DFT results

CdZnSc4O8 (space group F-43m)
functional: optB88-vdW
atomic volume: 12.7 Å^3/atom

α-Co (space group P63/mmc), 5 GPa
functional: PET-OMat-S (machine-learned potential)
atomic volume: 9.9 Å^3/atom
lab value: Co (P63/mmc) at ambient pressure: volume = 11.07 Å³/atom (diffraction)